Computed values

With r2SCAN, we obtain for Ag2PbO2 (space group C2/c, No. 15) a V/N of 17.7 Å³/atom. When it is measured, the volume is 17.30 Å³/atom (diffraction). With r²SCAN+rVV10, we obtain for Si2As2O7 (space group P-1) a V/N of 16.0 Å³/atom. With r²SCAN+D4, we obtain for WS2 (space group P31m) a V/N of 18.7 Å³/atom. As measured, WS2 (R3m) has a volume of 17.74 Å³/atom (diffraction). Calculations on Cs24Sn7As2Te23 (space group P1, No. 1) with HSEsol yield a V/N of 45.6 Å³/atom.